Within DFT (PBEsol), GaAl3O6 [Cm] is found to have a hole conductivity effective mass (directional harmonic mean) of 4.044 mₑ.
GeBi3SbS7 [P3m1] was studied in DFT-LDA, where its hole conductivity effective mass (directional harmonic mean) equals 0.333 mₑ.
Within DFT (PBEsol), SrSnO2 [P2_1/m] is found to have a hole conductivity effective mass (directional harmonic mean) of 2.958 mₑ.
Within DFT (PBEsol), Sr2Bi2O4BrCl [Amm2] (-2.25% biaxial strain in the (001) plane, other dimensions held) is found to have a hole conductivity effective mass (directional harmonic mean) of 2.529 mₑ.
Within DFT (PBE), ilmenite-type MgTiO3 (+2% (0001) biaxial strain) (remark: doubtful) is found to have a hole conductivity effective mass (directional harmonic mean) of 2.101 mₑ.
Within GFN1-xTB (tight binding), cubic diamond (C) (-3% (001) biaxial strain) is found to have a hole conductivity effective mass (directional harmonic mean) of 0.398 mₑ, an E_strain of 39.79 meV/atom and an average in-plane stress (σxx + σyy)/2 (tensile > 0) of -39.88 GPa. Experiment gives unstrained C (diamond, Fd-3m) a hole mass of 0.75 m_e (Hall effective mass).
YScO3 [P2/m] (-1% (001) biaxial strain) was studied in DFT-LDA, where its hole conductivity effective mass (directional harmonic mean) equals 0.869 mₑ.
Within revPBE, SnSiC2 [P63mc] is found to have a hole conductivity effective mass (directional harmonic mean) of 0.521 mₑ.
CsLiTa2O6 [Pmm2] was studied in r²SCAN+rVV10, where its hole conductivity effective mass (directional harmonic mean) equals 1.431 mₑ.
Within DFT-LDA, Ba3Y2O5F2 [I4/mmm] (keeping the Ba3In2O5F2 lattice) is found to have a hole conductivity effective mass (directional harmonic mean) of 1.200 mₑ.
Within DFT (PBE), KBiHf2O6 [Fm-3m] (remark: doubtful) is found to have a hole conductivity effective mass (directional harmonic mean) of 1.660 mₑ.
Within mBJ, PbSi2C3 [Imm2] is found to have a hole conductivity effective mass (directional harmonic mean) of 0.828 mₑ.
Within DFT (PBEsol), zinc-blende GaP (uniaxial strain ∥ [110]: -1%) is found to have a hole conductivity effective mass (directional harmonic mean) of 0.224 mₑ, an E_strain of 0.883 meV/atom and a tension-positive uniaxial stress of -1.409 GPa. Measurements on unstrained GaP (zincblende, F-43m) find a hole mass of 0.5 m_e (300 K).
Within DFT (PBEsol), LuScTa2O8 [P2] (remark: doubtful) is found to have a hole conductivity effective mass (directional harmonic mean) of 2.961 mₑ.
PbAl2HfO6 [Imm2] was studied in revPBE, where its hole conductivity effective mass (directional harmonic mean) equals 1.270 mₑ.
Within revPBE+D3(BJ), CdZn3S4 [P3m1] (shear strain of +6.75% between the [0001] and [11-20] directions) is found to have a hole conductivity effective mass (directional harmonic mean) of 0.572 mₑ.
Cd4Mg4Te7Se [P3m1] was studied in DFT (PBEsol), where its hole conductivity effective mass (directional harmonic mean) equals 0.295 mₑ.
Cs4ZnCl6 [Im-3m] was studied in DFT (PBE), where its hole conductivity effective mass (directional harmonic mean) equals 3.110 mₑ, its G_VRH equals 6.28 GPa, its Young's modulus E in the Hill approximation equals 15.63 GPa, its elastic stiffness constant C11 equals 16.51 GPa and its elastic stiffness constant C12 equals 7.10 GPa.
Within DFT (PBE), PbSnF2Cl2 [P4mm] is found to have a hole conductivity effective mass (directional harmonic mean) of 1.218 mₑ.
Within DFT (PBEsol), MgLa2ZrO6 [P2_1/c] (remark: doubtful) is found to have a hole conductivity effective mass (directional harmonic mean) of 1.764 mₑ.
PbCdS2 [R3m] (under 6 GPa) was studied in PW91, where its hole conductivity effective mass (directional harmonic mean) equals 0.733 mₑ.
PbSi9 [I-4] was studied in DFT (PBE), where its hole conductivity effective mass (directional harmonic mean) equals 0.198 mₑ.
orthorhombic GeS [Pnma] (+2% (100) biaxial strain) was studied in rSCAN, where its hole conductivity effective mass (directional harmonic mean) equals 0.495 mₑ. In experiments on unstrained GeS (orthorhombic layered, Pnma), the hole mass is 1.59 m_e (along b, 77 K, ARPES).
InGaN2 [P63mc] was studied in rSCAN, where its hole conductivity effective mass (directional harmonic mean) equals 0.748 mₑ.
Al2PAs [Cm] was studied in PBE+D4, where its hole conductivity effective mass (directional harmonic mean) equals 0.298 mₑ.
3R-MoS2 (-0.5% (0001) biaxial strain) was studied in PBE+D3(BJ), where its hole conductivity effective mass (directional harmonic mean) equals 0.709 mₑ, its E_strain equals 0.877 meV/atom and its average in-plane stress (σxx + σyy)/2 (tensile > 0) equals -1.440 GPa. Experimentally, unstrained MoS2 (2H, P63/mmc) has a hole mass of 0.8 m_e (in the basal plane, 20 K, ARPES).
WMoO6 [P2_1] was studied in DFT (PBE) (remark: doubtful), where its hole conductivity effective mass (directional harmonic mean) equals 1.680 mₑ.
Within optB88-vdW, SrBa2F6 [P-3m1] (shear strain of +1.12% between the [0001] and [11-20] directions) (remark: doubtful) is found to have a hole conductivity effective mass (directional harmonic mean) of 5.091 mₑ.
KLiTa2O6 [C2] (-1% (010) biaxial strain) was studied in DFT-LDA, where its hole conductivity effective mass (directional harmonic mean) equals 1.528 mₑ.
Within rSCAN, BaSr2Ti2SnO9 [P3m1] (+3% (11-20) biaxial strain) is found to have a hole conductivity effective mass (directional harmonic mean) of 1.302 mₑ.
Ga3AlAs4 [Amm2] (under 1.5 GPa) was studied in GLLB-SC, where its hole conductivity effective mass (directional harmonic mean) equals 0.158 mₑ.
RuIn3 [P4_2/mnm] (uniaxial strain ∥ [110]: +1.5%) was studied in DFT (PBE) (remark: doubtful: the gap is so narrow that the bands may be inverted), where its hole conductivity effective mass (directional harmonic mean) equals 0.255 mₑ.